Simulation summary

Hf2NaN3 (P-3m1, no. 164) was studied in PET-OMAD-S+D3(BJ) (machine-learned potential), where its shear modulus (VRH average) equals 96.55 GPa, its Hill Young's modulus EH equals 238.1 GPa, its elastic modulus C11 equals 395.1 GPa, its elastic modulus C12 equals 108.4 GPa, its elastic modulus C13 equals 42.91 GPa and its elastic modulus C33 equals 227.8 GPa.
LuY3S4Te2 (P1, no. 1) (ordered variant in Cm) was studied in optB88-vdW (remark: doubtful: it includes the strain energy of another functional's geometry), where its energy relative to the C2 ordering equals 0.166 meV per atom.
GaCuPdPt (P4mm, no. 99) was studied in DFT (r2SCAN), where its incompressibility equals 186 GPa.
BS (P6_3/mmc, no. 194) was studied in rev-vdW-DF2, where its N(E) within ~0.2 eV of EF equals 0.187 states/eV per atom, its mean magnitude of the group velocity on the Fermi surface equals 10.45 10⁵ m/s and its energy per atom referenced to the R-3m structure equals 1287 meV per atom.
Within hybrid DFT (HSE06), Sn4AuAg2 (C2/m, no. 12) is found to have a N(E) within ~0.2 eV of EF of 0.369 states/eV per atom.
Within DFT (PBEsol), LuTlTe2 (P6_3/mmc, no. 194) is found to have a ΔEf of -0.9 eV atom⁻¹.
Within r2SCAN+rVV10, NiPdCo4 (P-6m2, no. 187) (remark: doubtful: it includes the strain energy of another functional's geometry) is found to have a ΔEf of 0.0 eV atom⁻¹.
Within DFT (PBEsol), PdMoWV (P4mm, no. 99) (P4mm atomic arrangement with 43% mixed pairs) is found to have a N(E) within ~0.4 eV of EF of 0.685 states/eV per atom and an energy relative to the I4mm ordering of -32.26 meV per atom.
Within Hartree-Fock, AgCuC4N6 (Amm2, no. 38) is found to have a theoretical band gap Eg of 10.8 eV.
VGdO3 (Pm-3m, no. 221) (fixed PrVO3 cell) was studied in PBEsol+DMFT, where its largest paramagnetic-state d-shell local moment at long times equals 1.458 μ_B, its largest equal-time local magnetic moment of any d shell equals 1.998 μ_B and its mass enhancement factor equals 3.695.
Within SevenNet-0 (machine-learned potential), ZrBa2O2Se2 (I4/mmm, no. 139) is found to have a lowest Γ-point phonon frequency excluding acoustic modes (imaginary reported as negative) of -212.3 1/cm.
When RbErS2 (R-3m) is measured, the volume is 26.67 Å³/atom (293 K, diffraction). RbErS2 (P63/mmc) was studied in PET-OMat-S (machine-learned potential), where its atomic volume equals 27 Å³/atom.
C2H6Cl5SeTa (Cmc2_1, no. 36) (P = 0.5 GPa) was studied in revM11, where its theoretical band gap Eg equals 8.6 eV.
Within DFT (r2SCAN), MgCdSe2 (P3m1, no. 156) is found to have an atomic volume of 28 Å³/atom.
Ba2PbSi2O7 (I4/mmm) (at 10 GPa) was studied in hybrid DFT (HSE06), where its theoretical band gap Eg equals 3.6 eV.
HfSnS4 (C2/m) was studied in HSE06+D3, where its theoretical minimum direct energy gap equals 1.762 eV.